DFT results

With PBEsol, we obtain for the (010) surface of YSc2InAlN5 [Imm2] (4.6 Å film) an IP of 3.82 eV.
With PBE, we obtain for the (110) surface of GeSiO4 [C2221] (15.2 Å film) an IP of 8.22 eV.
Calculations on the (11-20) surface of Pb3SSeTe [P3m1, #156] (6.6 Å film) with PBEsol yield an IP of 4.71 eV.
With PBEsol, we obtain for the (010) surface of As2Ga3P [Imm2, #44] (17.8 Å film) an IP of 4.98 eV.
Calculations on the (010) surface of Cd2HgSTe2 [Imm2, #44] (8.9 Å film) with HSE06@PBE yield an IP of 5.73 eV.
Calculations on the (110) surface of zinc-blende SeZn [F-43m, #216] (5.9 Å film) with HSE06 yield an IP of 6.22 eV. Experiment gives the (110) surface of SeZn (F-43m) an ionisation energy of 6.82 eV ((110) face).
With PBE, we obtain for the (001) surface of CaMoO4 [I41/a] (11.1 Å film) an IP of 7.31 eV.
Calculations on the (100) surface of scandium niobium silicide (ScNbSi2) [Pmn21, #31] (3.7 Å film) with PBEsol yield an IP of 4.15 eV.